First-principles data

DFT (PBE) predicts that rhombohedral elemental antimony in R-3m, no. 166 has a lattice parameter a of 4.375 angstrom and a lattice parameter c of 11.54 angstrom. Experiment gives it a = 4.307, c = 11.273 Å (rhombohedral, hexagonal axes).
DFT (PBEsol) predicts that ReRu in R-3m, no. 166 has a lattice parameter a of 2.706 angstrom and a lattice parameter c of 13.23 angstrom.
DFT (PBEsol) gives a 2D slab of niobium(IV) selenide (NbSe2) a lattice parameter a of 3.417 angstrom, an average nearest-neighbor distance ⟨d_NN⟩ of 2.586 angstrom, a height difference Δz between the highest and lowest atoms of 3.343 angstrom and an avg. distance from Se to its 3 NNs of 2.586 angstrom.
DFT-LDA gives a (110)-oriented surface of L10 CuNi (6.9 Å thick film) a work function Φ of 5.2 eV.
vdW-DF2 predicts that V substituting for Ta in TaMoSe3Te in P3m1 (1 in 4) has a spin polarization near the Fermi level of -8.69 %, a total magnetic moment per cell of 2.118 μB and a max. atomic spin moment m_s of 1.379 μB.
PBE+D3 predicts that the (0001) surface of SiSn in P63/mmc (20.7 Å film, hydrogen-capped) has an ionisation energy of 4.6 eV.
PET-OMAD-S+D3(BJ) (machine-learned potential) gives a 2D slab of rhombohedral indium(II) selenide (1L nanosheet) a cleavage energy of 0.5 J/m2.
SCAN gives a (0001)-oriented surface of β-tin(IV) nitride (8.7 Å thick film) (remark: doubtful: it includes the strain energy of another functional's geometry) a surface energy σ of 1.8 J/m2.
r2SCAN+rVV10 gives S2Se2SnZr in Pm, no. 6 (remark: doubtful: it includes the strain energy of another functional's geometry) a ΔE_f of -1.1 eV atom⁻¹.
DFT (PBE) gives a (100)-oriented surface of MoTa in Cmmm, no. 65 (6.4 Å thick film) a density of states within about 0.2 eV of the Fermi energy of 1.748 states/eV per atom.
DFT (PBEsol) gives ordered Zr0.5Ti0.5Li in Imma, no. 74 a density of states within about 0.4 eV of the Fermi energy of 0.820 states/eV per atom and a mixing enthalpy with respect to P4/nmm ZrLi and P4/nmm TiLi of 16.34 meV/atom.
DFT (PBE) gives a (11-20)-oriented surface of aluminium nitride (AlN) (9.4 Å thick film) an ionisation energy of 5.8 eV. Experiment gives AlN (P63mc) an ionisation energy of 9.5 eV (air-exposed epitaxial film, unchanged after sputter and anneal, synchrotron ARUPS).
PET-MAD-S 1.6 (machine-learned potential) gives CsNaK2Cl4 in Amm2 a ΔE_f of -2.1 eV atom⁻¹.
HSE06 hybrid DFT predicts that a (11-20)-oriented surface of CdHgSTe in P3m1, no. 156 (4.4 Å thick film) has an ionisation energy of 6.1 eV.
DFT (PBE) predicts that P-site Te (Te_{P}) in AsBaCa2P in P4mm, no. 99 (sublattice concentration 1/6) (remark: doubtful) has a substitutional energy of 0.3 eV.
DFT (PBEsol) predicts that Ti-site Sb (Sb_{Ti}) in B2MgO6Ti in R-3, no. 148 (sublattice concentration 1/4) has a lattice parameter a of 4.670 angstrom, a lattice parameter c of 14.65 angstrom, an average distance from the dopant site to its 6 nearest neighbors of 1.997 angstrom and a lattice volume change on a per-atom basis of 1.503 %.
DFT (PBE) predicts that a neutral vacancy on the P sublattice (V_{P}) in As2Ga4PSb in P3m1, no. 156 (supercell of 32 atoms) has a density of states within about 0.4 eV of the Fermi energy of 0.113 states/eV per atom.
SevenNet-l3i5 (machine-learned potential) predicts that a (100)-oriented surface of polar orthorhombic zirconium oxide (10.5 Å thick film) has a surface energy σ of 1.1 J/m2. When ZrO2 (amorphous) is measured, the mean surface energy is 0.5 J/m² (surface in air, drop solution calorimetry).
PBE+D3 predicts that a 2D slab of antimony tritelluride (Sb2Te3) in R-3m, no. 166 (1L nanosheet) has a calculated E_gap of 0.8 eV. As measured, bulk Sb2Te3 (tetradymite, R-3m) has a band gap of 0.3 eV (298 K).
DFT (PBE) gives a thin film exposing the (100) face of nickel monogermanide (NiGe) (approximately 8 Å thick) a density of states within about 0.2 eV of the Fermi energy of 0.554 states/eV per atom.
HSE06@PBE gives the (100) surface of stishovite (SiO2) in P42/mnm (10.6 Å film) a calculated lowest direct bandgap of 6.545 eV. In experiments on bulk SiO2 (P42/mnm), the optical gap is 8.75 eV (single crystal, 290 K, optical absorption threshold).
DFT (PBEsol) gives wurtzite cadmium(II) telluride a volume of 34 Å3/atom. In the lab, CdTe (F-43m) shows a volume of 34.01 Å³/atom (diffraction).
DFT (PBE) predicts that the (100) surface of GeSc2Se2Te2 in Imm2 (14.0 Å film) (remark: doubtful: it includes the strain energy of another functional's geometry) has a surface energy σ of 0.2 J/m2.
HSE06 hybrid DFT predicts that ordered Ga0.75Al0.25N in P-43m, no. 215 has a calculated largest gap near E_F of 3.663 eV and a calculated HOMO-LUMO energy gap ΔE_HL of 3.663 eV. In experiments on Ga0.75Al0.25N (alloy, amorphous), the optical gap is 4.1 eV (film, from transmission cutoff near 300 nm, UV-visible transmission).
DFT (PBEsol) gives a (010)-oriented surface of MnP-type palladium monosilicide (3.5 Å thick film) a work function Φ of 4.7 eV.
DFT (PBE) predicts that the (100) surface of epsilon-Ti2N in P42/mnm (5.0 Å film) has an average nearest-neighbor distance ⟨d_NN⟩ of 2.021 angstrom, a film thickness (nucleus to nucleus) of 3.742 angstrom and a shortest interatomic contact of 1.978 angstrom.
vdW-DF-cx predicts that a (100)-oriented surface of rutile chromium(IV) oxide in P42/mnm, no. 136 (4.4 Å thick film) has a net magnetization of 0.7 μB/atom.
DFT (PBEsol) predicts that Cs2GeF6 in Fm-3m has a ΔE_f of -2.9 eV atom⁻¹.
DFT-LDA predicts that a (100)-oriented surface of IrPtSi2 in Pmn21, no. 31 (7.1 Å thick film) has a density of states within about 0.4 eV of the Fermi energy of 0.439 states/eV per atom.
DFT (PBEsol) predicts that Hf2S7SeSn2 in P1, no. 1 has a density of 6.146 g/cm^3, an average nearest-neighbor distance ⟨d_NN⟩ of 2.547 angstrom, a lattice parameter a of 5.933 angstrom, a b of 6.368 angstrom, a lattice parameter c of 6.426 angstrom and an avg. distance from S to its 3 NNs of 2.581 angstrom.
B3LYP gives a neutral In-on-Ga antisite defect (In_{Ga}) (next to 3 As and 1 P) in As2GaIn2P in P1, no. 1 (supercell of 24 atoms) a calculated largest gap near E_F of 0.862 eV and a calculated HOMO-LUMO energy gap ΔE_HL of 0.862 eV.
r2SCAN meta-GGA gives Sn-site Cd (Cd_{Sn}) (site 1 of 2) in Ag5HgSn2 in Pm, no. 6 (sublattice concentration 1/8) a density of states within about 0.4 eV of the Fermi energy of 0.243 states/eV per atom.